First-principles data

1. ScRhH [P4/mmm]: r2SCAN calculated density 6.86 g/cm^3, cohesive energy (E_coh) 4.71 eV/atom, density of states at the Fermi energy 0.275 per eV per atom
2. CuTaBr₃Cl₃ [R3, no. 146]: HSE06 calculated electronic band gap 2.0 eV
3. AuBiAs6P8 [Pnma]: r2SCAN E_form 0.0 eV/atom
4. Li₂CrO₃ [Fddd, no. 70]: r2SCAN+U calculated density 3.78 g/cm^3, energy above the lowest-energy combination of other phases 17 meV atom⁻¹
5. CuBe₂GaS₄ [I4̄2m, no. 121]: r2SCAN (remark: without LO-TO splitting) maximum zone-center phonon frequency (no LO-TO splitting) 558 cm-1
6. NbSe₄ [C2/c, no. 15]: r2SCAN lowest of the three principal plasma energies 0.76 eV, flat-surface absorptance averaged over the solar spectrum 73 %, light transmittance τv of a layer of thickness 200 nm under daylight illumination 7 %, reflectance (633 nm) 25 %, plasmonic figure of merit −ε′/ε″ at 633 nm 0.00, 633 nm reflectivity contrast between light polarizations 9 points
7. InPS₄ [I4̄, no. 82]: r2SCAN E_form -0.5 eV/atom
8. aluminum bromide [P2₁/c, no. 14]: HSE06 calculated direct gap Eg^dir 5.23 eV
9. HgBeCl₃ [C2/m, no. 12]: r2SCAN+rVV10 E_form -1.3 eV/atom
10. MnNiSbAs [P3m1, no. 156]: r2SCAN Fermi velocity (RMS average) 4.82 10⁵ m/s
11. rubidium niobate [R3m, no. 160]: r2SCAN+rVV10 E_form -2.8 eV/atom
12. Rb₂I₆BrCl [P1, no. 1]: r2SCAN+rVV10 calculated density 3.83 g/cm^3, cohesive energy (E_coh) 2.11 eV/atom
13. LiGe [P4/mmm, no. 123], compare: structure: RPBE V0 (RPBE) 16.43 Å³/atom, energy of formation E_f at the RPBE level -0.245 eV/atom; vs experimental value: LiGe (I41/a): volume 17.23 Å³/atom (293 K, diffraction)
14. CuAlP4 [P43]: r2SCAN (remark: without LO-TO splitting) maximum zone-center phonon frequency (no LO-TO splitting) 483 cm-1
15. B20 PtAl [P2₁3, no. 198]: PBEsol V/N 14 Å³/atom
16. BaPbO₂ [C2/c, no. 15]: r2SCAN+rVV10 E_form -2.1 eV/atom
17. Zn₂Sn₂SbP₃ [Pmm2, no. 25], pair: P Sb: a learned potential ML-potential energy change for the most favourable interchange of two atoms (ML-relaxed cells, not DFT-relaxed) -0.17 eV, energy above the parent crystal of the most favorable other chemical ordering, from a machine-learning interatomic potential in cells optimized by it and not by DFT (smallest cells, or any if clearly below the parent) -12 meV atom⁻¹
18. Ac₂BiSbO₂ [P4̄m2, no. 115]: r2SCAN+rVV10 lowest of the three principal plasma energies 0.74 eV, flat-surface absorptance averaged over the solar spectrum 39 %, plasmonic figure of merit −ε′/ε″ at 633 nm 3.07, reflectance (633 nm) 67 %, light transmittance τv of a layer of thickness 10 nm under daylight illumination 80 %, 633 nm reflectivity contrast between light polarizations 68 points
19. LaMgNi₃Cu [R3m, no. 160]: r2SCAN calculated density 7.40 g/cm^3, energy above the lowest-energy combination of other phases -6 meV atom⁻¹, cohesive energy (E_coh) 4.15 eV/atom, density of states at the Fermi energy 0.28 per eV per atom
20. La₄Ac [R3̄m, no. 166]: PBEsol clean-limit coherence length 26 nm, twice the first moment of the Eliashberg function α²F(ω) 65 meV², Fermi-surface variation of the superconducting energy gap Δ 23 %, clean-limit London penetration depth 84 nm, logarithmic average phonon frequency ω_log 6.4 meV
21. AlSeBr [P2₁/c, no. 14]: r2SCAN+rVV10 calculated density 3.71 g/cm^3, energy above the lowest-energy combination of other phases -18 meV atom⁻¹, cohesive energy (E_coh) 3.77 eV/atom; vs experimental value: AlSeBr (monoclinic, P21/m): density 2.98 g/cm³
22. Sc₂BeBS [P6̄m2, no. 187]: r2SCAN V/N 14 Å³/atom
23. sulvanite-type copper tantalum sulfide: r2SCAN+rVV10 calculated density 5.13 g/cm^3, energy above the lowest-energy combination of other phases -39 meV atom⁻¹, cohesive energy (E_coh) 4.83 eV/atom
24. Ti₂CuSb₃ [P4̄m2, no. 115]: r2SCAN V/N 20 Å³/atom; vs experimental value: volume 22.18 Å³/atom (diffraction)
25. Li₂PdZn [Fm3̄m, no. 225]: r2SCAN net magnetic moment μ 0.0 Bohr magnetons per atom
26. ScAuGe [P6₃mc, no. 186]: PBEsol calculated density 9.57 g/cm^3, density of states at the Fermi energy 0.21 per eV per atom
27. LaPdPb [P6̄2m, no. 189]: r2SCAN electron-phonon resistivity at 300 K 53 μΩ·cm
28. 2H-MoTe2 [P63/mmc]: r2SCAN low-frequency dielectric constant 16; vs experimental value: static permittivity 22.3 (2H, in the basal plane, infrared reflectivity)
29. LiBeBr₃ [C222₁, no. 20]: r2SCAN, of the electrons alone, at long wavelengths birefringence 0.036, refractive index n 1.720
30. M-type LuTaO4 [C2/c]: r2SCAN E_form -3.5 eV/atom
31. beryllium silicon nitride [Pmc2₁, no. 26]: r2SCAN calculated density 3.26 g/cm^3, energy above the lowest-energy combination of other phases -139 meV atom⁻¹, cohesive energy (E_coh) 5.91 eV/atom; vs experimental value: BeSiN2 (wurtzite, P63mc): density 3.12 g/cm³ (pycnometric)
32. KLiBe₂F₆ [C2/c, no. 15]: r2SCAN+rVV10 calculated density 2.73 g/cm^3, energy above the lowest-energy combination of other phases 7 meV atom⁻¹, cohesive energy (E_coh) 4.97 eV/atom